Simulation summary

With rSCAN, we obtain for ScAu3Al2 (P4/mmm) a calculated band gap of 0.0 eV. Calculations on BeMg3Te4 (Cm) (-1.5% uniaxial strain along [010], other dimensions held) with LDA yield a calculated band gap of 2.1 eV. Calculations on TiAgGa (P4/nmm) with vdW-DF2 yield a calculated band gap of 0.0 eV. With GGA-PBEsol, we obtain for paratellurite (TeO2) (-1% biaxial strain in the (110) plane) a calculated band gap of 2.8 eV. Measurements on unstrained TeO2 (P41212) find a band gap of 3.58 eV (powder, 295 K, diffuse reflectance). With LC-ωPBE+SOC, we obtain for InAlAsP (P2221) a calculated band gap of 6.0 eV. Calculations on NbNiCu2 (P4mm) (on the lattice of MoNiCu2) with LDA yield a calculated band gap of 0.0 eV. Calculations on ordered Hf0.5Ti0.5WSi2 (Pm) with GGA-PBEsol yield a calculated band gap of 0.0 eV. With HSE, we obtain for wurtzite-stannite MgCu2SiSe4 (+2.4% uniaxial strain along [010], other dimensions held) a calculated band gap of 2.0 eV. With HSE06+D3(BJ), we obtain for NbMoS4 (Pm) a calculated band gap of 0.0 eV. With HISS, we obtain for Pd7Cd (Fm-3m) (+1.2% uniaxial strain along [110]) a calculated band gap of 0.0 eV. With OFR2, we obtain for Mo5Ru (P4/mmm) (on the lattice of Ta5Ru) a calculated band gap of 0.0 eV. With GGA-PBEsol, we obtain for ordered Ga0.625In0.375As (P3m1) a calculated band gap of 0.0 eV.